Computed values

PET-OMAD-S (machine-learned potential) gives Cd2Sn2P3Sb (space group C2) a volume of 27.0 Å³ per atom.
LDA predicts that Ti6Si2C (space group P-62m) has a volume of 13.5 Å³ per atom.
GGA-PBEsol gives Ca2PI (space group R-3m) a volume of 28.6 Å³ per atom. As measured, it has a volume of 29.75 Å³/atom (diffraction).
PET-OMAD-S+D3(BJ) (machine-learned potential) predicts that Sr3Ti2ZrO9 (space group P-3m1) (+1.2% (0001) biaxial strain) has a volume of 12.4 Å³ per atom.
vdW-DF3-opt2 gives HfMoSn2S8 (space group C2/m) (pressurized to 2 GPa) a volume of 21.5 Å³ per atom.
PET-MAD-S 1.6 (machine-learned potential) predicts that TiRh2Al (space group P4/mmm) (remark: doubtful: it relaxed to a cell whose proportions differ from the given one's by over 8%) has a volume of 14.2 Å³ per atom.
r²SCAN predicts that InAsO3 (space group R3m) has a volume of 15.6 Å³ per atom.
HISS gives LaCu2HgSi (space group I4mm) a volume of 19.4 Å³ per atom.
r²SCAN gives Ba3GaO (space group Pm-3m) a volume of 32.0 Å³ per atom.
WC predicts that LiLaS2 (space group P-3m1) has a volume of 23.4 Å³ per atom.
rSCAN predicts that vanadium (space group Fd-3m) has a volume of 13.7 Å³ per atom. Experimentally, V (Im-3m) has a volume of 13.94 Å³/atom (diffraction).
r²SCAN predicts that Mg2HgZn2Te5 (space group I-4m2) (pressurized to 1.5 GPa) has a volume of 30.9 Å³ per atom.
AM05 predicts that GaB2P3 (space group Imm2) has a volume of 14.0 Å³ per atom.
r²SCAN predicts that ordered Sn0.5Ge1.5C (space group Cm) (pressurized to 2 GPa) has a volume of 16.1 Å³ per atom.
r²SCAN predicts that Ag5Ge (space group C2/m) has a volume of 17.3 Å³ per atom.
BEEF-vdW gives BiSbTi4O11 (space group Cm) a volume of 12.7 Å³ per atom.
PBEsol+D3 predicts that AgInTe2 (space group I-42d) has a volume of 31.7 Å³ per atom. Experiment gives it a volume of 33.02 Å³/atom (diffraction).
GGA-PBEsol predicts that Sn2Pb9Si (space group P3m1) has a volume of 38.2 Å³ per atom.
GGA-PBEsol gives ScAl2Si2 (space group P-3m1) a volume of 18.1 Å³ per atom.
GGA-PBEsol gives ZrV3CN3 (space group Amm2) a volume of 9.5 Å³ per atom.
MACE-MPA-0 (machine-learned potential) predicts that Al4AsSb3 (space group I-42m) has a volume of 28.1 Å³ per atom.
HSE predicts that Sc2ZrPt3 (space group Immm) has a volume of 18.7 Å³ per atom.
SevenNet-0 (machine-learned potential) predicts that MgAgBi (space group P63mc) has a volume of 25.6 Å³ per atom.
rev-vdW-DF2 predicts that SrH2CdO2Cl2 (space group P3m1) has a volume of 16.6 Å³ per atom.
optB88-vdW gives CuIr3 (space group Cmmm) (uniaxial [100] strain of -1.2%) a volume of 14.1 Å³ per atom.
GGA-PBEsol gives CsC2O2 (space group C2/m) a volume of 18.7 Å³ per atom.
rev-vdW-DF2 gives MgCdTe2 (space group Amm2) a volume of 34.7 Å³ per atom.
PET-MAD-S 1.6 (machine-learned potential) predicts that Ag2HgGeSe2Te2 (space group Fmm2) (uniaxial [100] strain of -1.5%) has a volume of 29.3 Å³ per atom.
GGA-PBEsol predicts that pyrophanite (TiMnO3) (remark: not the ground state) has a volume of 10.5 Å³ per atom. Measurements on it find a volume of 10.89 Å³/atom (diffraction).
GGA-PBEsol predicts that HfRh2Pd (space group P4/mmm) has a volume of 15.0 Å³ per atom.
EAM (force field) predicts that Au3Ag (space group Pmm2) (at 1.5 GPa) has a volume of 16.7 Å³ per atom.
GGA-PBEsol gives LaAuO (space group P4/nmm) a volume of 19.9 Å³ per atom.